Calculated properties

r²SCAN gives Pb1 S2 (Fd-3m) (with the lattice vectors of SnS2) a lowest ω_opt(Γ) (< 0 if imaginary) of 25.53 cm⁻¹.
GGA-PBEsol gives Ba1 Ca4 Cd1 (P4/mmm) a DOS near E_F (about ±0.4 eV) of 1.167 states/eV per atom and a largest normal-mode wavenumber at the simulation cell's Brillouin-zone center of 171.8 cm⁻¹.
EAM (force field) gives ω-Nb (uniaxial strain ∥ [1-100]: +3%) a volume of 18.7 A^3/atom. Measurements on unstrained Nb (Im-3m) find a volume of 17.98 Å³/atom (diffraction).
HSE gives Hf3 In1 (Pm-3n) a volume of 21.6 A^3/atom.